Simulation summary

crystal & space group & case & functional & remark & result & experiment \\
\hline
tetragonal HfH2 & - & neutral V_Hf defect, 48-atom host supercell, H-rich regime & rSCAN & doubtful: it includes the strain energy of another functional's geometry & energy of formation -0.07 eV & - \\
beta-cristobalite SiO2 & I-42d & Ge substituting for Si, 1 in 8 & GGA-PBE & - & lattice constant a 5.031 Å; lattice parameter c 7.424 Å; average distance from the dopant site to its 4 nearest neighbors 1.748 Å; change in average atomic volume 0.101 % & - \\
orthorhombic ordered Zr0.5Ti0.5W6 & Cmmm & - & EAM (force field) & - & shear modulus (VRH average) 126.5 GPa; VRH-averaged elastic modulus E 327.3 GPa; maximum phonon frequency at Γ (simulation cell) 355.6 cm⁻¹; mixing energy relative to TiW6 and ZrW6 in the Fmmm structure -20.94 meV per atom; isotropic Poisson ratio (VRH) 0.294; longitudinal acoustic velocity (polycrystalline average) 5.033 km/s & - \\
hexagonal ZnTe(11-20) & P63mc & 6.4 Å thick layer & DFT-LDA & - & electron affinity χ 3.67 eV & ZnTe (cubic, F-43m): electron affinity = 3.5 eV \\
1T-CrTe2 & P-3m1 & sheet, 1-layer & GGA-PBE & - & density of states within about 0.2 eV of the Fermi energy 0.607 states/eV per atom; degree of spin polarisation around E_F 65.47 %; largest local spin magnetic moment μ_spin 2.756 μ_B & - \\
C40 TaSi2(0001) & P6422 & 11.0 Å thick layer & r²SCAN & - & calculated energy gap 0.00 eV & bulk TaSi2 (P6422): band gap = 0 eV (a metal, no gap) \\
rhombohedral BiCrO3 & R32 & - & GGA-PBEsol & - & largest local spin magnetic moment μ_spin 2.385 μ_B & BiCrO3 (C2/c): ordered moment = 2.55 μB (for Cr, by neutron diffraction) \\
HfPtSe2Te2 & P3m1 & neutral Te interstitial, 24-atom cell, from the pure elements & rVV10 & - & energy of formation 2.72 eV & - \\
SnBiSbTe4 & - & neutral Te vacancy (next to 3 Sb and 3 Sn) in a sheet, 28-atom cell & GGA-PBEsol & - & electron affinity χ 4.30 eV & - \\
orthorhombic Sr3P4(010) & Fdd2 & 4.3 Å thick layer & r²SCAN & - & electron affinity χ 1.67 eV & - \\
monoclinic Sn2PtS3Se3 & Cm & sheet, 1-layer & GGA-PBE & doubtful & valence band maximum below the vacuum level 5.90 eV & - \\
triclinic In2PO5 & P-1 & N_O defect (site 1 of 5), site fraction 1/20 & revPBE+D3(BJ) & - & net spin magnetisation per cell 1 μ_B; largest local spin magnetic moment μ_spin 0.560 μ_B & - \\
cubic ordered CdTe0.25S0.75 & P-43m & - & GGA-PBE & - & shear modulus (VRH average) 15.75 GPa; VRH-averaged elastic modulus E 42.59 GPa; mixing energy relative to CdTe and CdS in the F-43m structure 30.52 meV per atom; isotropic Poisson ratio (VRH) 0.352; longitudinal acoustic velocity (polycrystalline average) 3.748 km/s; speed of sound (shear waves, polycrystal) 1.790 km/s & - \\
B2 CoFe & Pm-3m & Pd substituting for Co, 25% Pd & AM05 & - & net spin magnetisation per cell 17.02 μ_B; largest local spin magnetic moment μ_spin 2.813 μ_B & - \\
demicheleite-(I) (BiSI) & - & - & PET-MAD-S 1.6 (machine-learned potential) & - & average volume per atom 32.5 Å^3/atom & volume = 29.62 Å³/atom (diffraction) \\
tetragonal Ba3GeO5 & I4/mcm & neutral V_Ba defect (10-fold site), 36-atom supercell, referenced to the pure elements & MACE-MPA-0 (machine-learned potential) & - & energy of formation 5.65 eV & - \\
hexagonal NbMoCN & P63mc & - & PET-MAD-S 1.6 (machine-learned potential) & - & K_0 272 GPa & - \\
tetragonal Li2Sn5(100) & P4/mbm & 5.1 Å thick layer & GGA-PBEsol & - & work function 3.87 eV & - \\
wurtzite CdS & P63mc & (10-10) surface, 14.3 Å film & HSE06@PBE & - & electron affinity χ 4.37 eV & CdS (P63mc): electron affinity = 4.5 eV (n-type) \\
hexagonal WN(10-10) & P63mc & 10.0 Å thick layer & r²SCAN & doubtful: the cells may differ in a second way, such as a distortion that only some of them made, so their differences needn't come from the stated change & mean distance to the closest neighbouring atom 1.988 Å; z_max − z_min of the slab's atomic positions 8.731 Å; separation of the closest pair of atoms 1.953 Å & - \\
orthorhombic Mo3ReS8 & Pmm2 & neutral V_Mo defect (site 3 of 3), 24-atom supercell, referenced to the pure elements & r²SCAN+D3(BJ) & - & energy of formation 6.87 eV & - \\
tetragonal ScAg2(110) & I4/mmm & 7.6 Å thick layer & r²SCAN & - & density of states within about 0.2 eV of the Fermi energy 0.754 states/eV per atom & - \\
monoclinic Se2S & C2 & - & PET-OMAD-S+D3(BJ) (machine-learned potential) & doubtful: it relaxed to a cell whose proportions differ from the given one's by over 8% & ΔH_mix from the P3221 end members Se and S 23.80 meV per atom & - \\
MgCu2 & R-3m & Fe substituting for Cu (site 2 of 2), under -1.5% of biaxial strain in the (111) plane, 25% Fe & GGA-PBEsol & - & density of states within about 0.4 eV of the Fermi energy 0.798 states/eV per atom; degree of spin polarisation around E_F -56.95 %; net spin magnetisation per cell 2.191 μ_B; largest local spin magnetic moment μ_spin 2.219 μ_B & - \\